Calculated properties

Formula & Space group & Case & lab value & Theory & Remark & Magnetization M [μB per atom] \\
\hline
WReS$_4$ & P$\bar{6}$m2 & - & - & LDA (VWN) & - & 0.00 \\
Fe2CoPd & R3m & on the lattice of Fe2CoNi & - & RPBE & - & 1.79 \\
IrV$_2$NbO$_8$ & Cmmm & - & - & revPBE & - & 0.13 \\
SrMnCoAs$_2$ & I$\bar{4}$m2 & +1.6% biaxial strain in the (001) plane, other dimensions held & - & RPBE & doubtful & 0.26 \\
FeCo$_6$Pt$_7$ & P4/mmm & - & - & optB88-vdW & - & 1.18 \\
Ba$_2$SbVO$_6$ & P4/mmm & spins alternating (110) planes & - & PBE & - & 0.00 \\
Hg$_4$Cr$_2$As$_3$I$_3$ & Pm & spins ferromagnetic & - & PBE & - & 0.66 \\
WV$_2$MoO$_{10}$ & P$\bar{4}$ & +2% uniaxial strain along [100], other dimensions held & - & r²SCAN & - & 0.14 \\
HfVO$_4$ & P$\bar{4}$2$_1$m & - & - & PBE & - & 0.17 \\
V$_2$Sn$_3$S$_8$Se$_2$ & P3m1 & +3% biaxial strain in the (0001) plane, other dimensions held & - & PBE+D3(BJ) & - & 0.14 \\
KCo$_3$F$_{10}$ & Pma2 & - & - & PBE+U & - & 0.00 \\
Li$_4$Cr$_3$CoO$_8$ & P2 & - & - & PBE+U & - & 0.19 \\
CoCu$_2$Ni & Cmmm & on the lattice of CoPt2Ni & - & PBEsol & - & 0.56 \\
Ni & Im$\bar{3}$m & - & Ni (bcc, Im-3m): saturation moment per atom 0.52 μB (film under 3.5 nm thick on GaAs(001)) & PW91 & - & 0.53 \\
Y$_2$MnAlO$_6$ & R$\bar{3}$ & - & - & PBE & - & 0.40 \\
FeCoNi & P3m1 & +2% uniaxial strain along [0001] & unstrained Fe0.333Co0.333Ni0.333 (alloy, Fm-3m): saturation moment per atom 1.702 μB (5 K, SQUID magnetometry) & r2SCAN+rVV10 & - & 1.75 \\
BaVBi2 & I4/mmm & - & - & PBE & - & 0.00 \\
TiVO$_4$ & P$\bar{4}$2$_1$m & +1.5% biaxial strain in the (001) plane & - & LAK & - & 0.17 \\
Co$_2$TiWO$_8$ & Amm2 & on the lattice of Co2ZrWO8 & - & PBEsol & - & 0.66 \\
MnTaF$_6$ & P4$_2$/mcm & - & - & r²SCAN & - & 0.50 \\
Ni$_2$Cu$_2$N & P4/mmm & - & - & r2SCAN+rVV10 & - & 0.14 \\
Mn$_2$PCl & R$\bar{3}$m & - & - & PBEsol & not the ground state & 1.43 \\
VTaO$_4$ & Cmc2$_1$ & - & - & PBE+U & - & 0.00 \\
MnFeCoNi$_5$ & Pmm2 & +1.2% biaxial strain in the (001) plane & - & PBE & - & 1.31 \\